Computed values

Formula	Space group	Case	Method	Remark	Result	experiment
Na1 Rh1 S2	#164	-	PET-OMat-S (machine-learned potential)	-	min. optical phonon freq. at Γ (imag. as negative) 116.8 1/cm; direction-averaged lattice contribution to the thermal conductivity at room temperature 11.37 W/mK; lattice thermal conductivity perpendicular to the c axis at room temperature 15.65 W/mK; c-axis lattice thermal conductivity at room temperature 2.814 W/mK; average lattice thermal conductivity of the isotopically pure crystal at room temperature 11.41 W/mK	-
Al3 Nb1 Rh2	#123	-	DFT (PBEsol)	without LO-TO splitting	highest optical phonon frequency at Γ 397 1/cm	-
N3 Nb2 Zr1	#187	-	r2SCAN+SOC	-	cell volume per atom 11.1 Å³ per atom	-
MgSe	R3m	-0.8% uniaxial strain along [1-100]	DFT (PBEsol)	without LO-TO splitting	highest optical phonon frequency at Γ 309 1/cm	-
ordered Si$_{1.5}$Ge$_{0.5}$C$_3$	#8	-	HSE06 hybrid DFT	-	min. optical phonon freq. at Γ (imag. as negative) 173.6 1/cm	-
Hg1 Mg2 Sn1	#225	-	DFT (PBEsol)	-	cell volume per atom 22.0 Å³ per atom	-
Zr2PtS4Se2	P3m1	-	HSE06+D3(BJ)	without LO-TO splitting	highest optical phonon frequency at Γ 364 1/cm	-
Ge1 Hg1 Se1 Te1	#187	-	r2SCAN meta-GGA	doubtful: it includes the strain energy of another functional's geometry	formation energy 0.02 eV per atom	-
Pb7 S5 Se2	#160	-	GAM	doubtful: it includes the strain energy of another functional's geometry	formation energy -0.27 eV per atom	-
Ti3Ru3Ir2RhAl3	Imm2	-	r2SCAN meta-GGA	-	mass density 10.12 g/cm3; average nearest-neighbor distance ⟨d$_{NN}$⟩ 2.621 angstrom; a 4.282 angstrom; unit-cell parameter b 12.85 angstrom; c lattice constant 6.056 angstrom; average distance from Rh to its 8 nearest neighbors 2.621 angstrom	-
C2 N2 Ni1 Se2	#12	-	HSE06 hybrid DFT	-	net spin moment 0.29 Bohr magnetons per atom	-
Fe4 Ni5	#139	-	r2SCAN meta-GGA	-	formation energy -0.08 eV per atom	-
LuNi$_2$B$_2$C (lutetium nickel borocarbide)	#139	+1% strain applied along the [001] axis	r2SCAN meta-GGA	-	phonon-limited basal-plane resistivity at room temperature 46.89 μΩ-cm; 300 K lattice-scattering resistivity along c 46.37 μΩ-cm; λ$_{ep}$ 1.300; electron MFP at room temperature 2.699 nm	unstrained LuNi2B2C (I4/mmm): resistivity 46.8 μΩ cm (single crystal, in the basal plane, 295 K, in-plane resistivity), resistivity 47 μΩ cm (single crystal, 300 K), electron–phonon coupling constant 1.14 (single crystal, by McMillan's formula, from Tc and the Debye temperature)
L12 VIr$_3$	-	-	HSE12+SOC	-	electronic DOS in a window of about ±0.2 eV centered on the Fermi energy 0.303 states/eV per atom; mean Fermi speed 6.670 10⁵ m/s	-
ZnHgSn2O6	R3	-	DFT (PBEsol)	-	bulk modulus B 171 GPa	-
Ga5 In1 Sb6	#146	+2% equibiaxial strain in (0001), other strain components zero	DFT-LDA	-	theoretical band gap 0.00 eV	-
Cd2 Co1 O3	#9	-	HSE06 hybrid DFT	not the ground state; doubtful: it includes the strain energy of another functional's geometry	formation energy -1.17 eV per atom	-
ordered Mg$_{0.4}$Cd$_{0.6}$S	#166	cell parameters taken from Mg$_2$Pb$_3$S$_5$	DFT (PBEsol)	-	min. optical phonon freq. at Γ (imag. as negative) -94.40 1/cm	-
Y2NiZn	Fm-3m	-	PET-OMat-S (machine-learned potential)	without LO-TO splitting	highest optical phonon frequency at Γ 162 1/cm	-
Ta6O	C2/m	at 20 GPa	MACE-MPA-0 (machine-learned potential)	without LO-TO splitting	highest optical phonon frequency at Γ 593 1/cm	-
Cd2ZnSe3	Cc	-	DFT (PBEsol)	doubtful	static dielectric constant κ 11.3	-
In1 Ru2 Sn1	#123	-	PET-OMAD-S (machine-learned potential)	-	cell volume per atom 16.2 Å³ per atom	-
GaIn4P2As3	I-4m2	-	DFT (PBEsol)	without LO-TO splitting	highest optical phonon frequency at Γ 319 1/cm	-
FeSbS	P21/c	-	DFT (PBEsol)	-	θ$_D$ from elastic constants 500.5 K	-